Calculated properties

Calculations on LiGaH4 (Cc) (ISPIN = 1) with DFT (r2SCAN) yield a bulk modulus B of 5 GPa.

With DFT-PBE, we obtain for LiB6 (Pm-3m) a bulk modulus B of 135 GPa.

With DFT (r2SCAN), we obtain for La2CuSbS5 (Ima2) a bulk modulus B of 65 GPa.

Calculations on Li3Eu4As3F2 (R3m) with DFT (r2SCAN) yield a bulk modulus B of 49 GPa.

Calculations on CsZn4Sb3 (P4/mmm) with r2SCAN+rVV10 yield a bulk modulus B of 32 GPa.

In the lab, TlReO4 (phase not stated) shows a bulk modulus of 26 GPa. Calculations on tetragonal TlReO4 with r2SCAN+rVV10 yield a bulk modulus B of 31 GPa.

Calculations on BaNi3V2O8(OH)2 (R-3m) with DFT (r2SCAN) yield a bulk modulus B of 103 GPa.

Experimentally, BaWO4 (I41/a) has a bulk modulus of 52 GPa (scheelite, 300 K, powder x-ray diffraction under pressure). With DFT (r2SCAN), we obtain for scheelite-type BaWO4 (I41/a) a bulk modulus B of 63 GPa.

With r2SCAN+rVV10, we obtain for TlCo2SbO6 (C2/m) a bulk modulus B of 77 GPa.

Calculations on RbKInGa2 (I4/mmm) with DFT (r2SCAN) yield a bulk modulus B of 21 GPa.

Calculations on Heusler Ni2VAl with DFT (r2SCAN) yield a bulk modulus B of 201 GPa.

With r2SCAN+rVV10, we obtain for CuZnVSe4 (I-4) a bulk modulus B of 40 GPa.

Calculations on BaAu2 (P6/mmm) with DFT (r2SCAN) yield a bulk modulus B of 51 GPa.

With DFT (r2SCAN), we obtain for NbVO2 (R-3m) (ISPIN = 1) a bulk modulus B of 266 GPa.

With DFT (r2SCAN), we obtain for LaOsPtP2 (P4/nmm) a bulk modulus B of 165 GPa.

Calculations on YMgTl (P63mc) with DFT (r2SCAN) yield a bulk modulus B of 55 GPa.

Calculations on HfTi2Mo2 (R-3m) with DFT-PBE yield a bulk modulus B of 149 GPa.

Calculations on VCr2Si6 (I4/mmm) with DFT (r2SCAN) yield a bulk modulus B of 205 GPa.

With DFT (r2SCAN), we obtain for ScCoInAl4 (P4/mmm) a bulk modulus B of 103 GPa.

Calculations on Cs2Tl4Se3 (C2/m) with r2SCAN+rVV10 yield a bulk modulus B of 15 GPa.

Calculations on AgYTe2 (P3m1) with DFT (r2SCAN) yield a bulk modulus B of 46 GPa.

With DFT (r2SCAN), we obtain for CeCo3B2 (P6/mmm) a bulk modulus B of 203 GPa.

With DFT (r2SCAN), we obtain for Mg2Ti2NbN5 (I41/a) (ISPIN = 1) a bulk modulus B of 238 GPa.

Calculations on VOF (P213) with DFT-PBE yield a bulk modulus B of 173 GPa.